Computed values

rVV10 run on Hf2SnSe5Te in Cm, freestanding sheet, 1 layer finished: DOS within ~0.2 eV of E_F = 0.261 states/eV per atom
rev-vdW-DF2 run on Nb2W2Mo in Fmm2 finished: DOS within ~0.2 eV of E_F = 0.547 states/eV per atom
GGA-PBEsol run on Ag8Sb in I4/mmm, (100)-oriented surface, 13.0 Å film finished: DOS within ~0.2 eV of E_F = 0.353 states/eV per atom
r2SCAN-L run on TiTaIn2 in P4/mmm finished: DOS within ~0.2 eV of E_F = 0.579 states/eV per atom, mean magnitude of the group velocity on the Fermi surface = 3.909 10⁵ m/s
r²SCAN run on Ti3Nb2Ru5 in P2/m, (110) surface, 5.6 Å film finished: DOS within ~0.2 eV of E_F = 0.776 states/eV per atom
HSE run on ErPd2Sn in Fm-3m finished: DOS within ~0.2 eV of E_F = 0.372 states/eV per atom, spin polarisation near the Fermi level = 0.24 %, maximum spin magnetic moment on a single atom = 3.026 Bohr magnetons [lab value: ordered moment 5.7 μB (for Er, rare-earth Mössbauer spectroscopy)]
DFT-LDA run on MgNiN in P4/mmm, (110)-oriented surface, 13.2 Å film finished: DOS within ~0.2 eV of E_F = 0.620 states/eV per atom
r²SCAN run on CoPt3Ni2 in Cmmm, (010)-oriented surface, 11.4 Å film finished: DOS within ~0.2 eV of E_F = 0.975 states/eV per atom, spin polarisation near the Fermi level = -66.13 %, maximum spin magnetic moment on a single atom = 2.253 Bohr magnetons
vdW-DF-cx run on WPtNi in I4mm finished: DOS within ~0.2 eV of E_F = 0.868 states/eV per atom, mean magnitude of the group velocity on the Fermi surface = 3.831 10⁵ m/s
r²SCAN run on TaNb2Mo3 in Pmma, (001)-oriented surface, 9.6 Å film finished: DOS within ~0.2 eV of E_F = 1.171 states/eV per atom
GGA-PBEsol run on Ni2CuAl in I-4m2, (100)-oriented surface, 5.3 Å film finished: DOS within ~0.2 eV of E_F = 0.784 states/eV per atom
MS0 run on Mo2IrCo in P4/mmm, (110) surface, 3.8 Å film (remark: doubtful) finished: DOS within ~0.2 eV of E_F = 1.092 states/eV per atom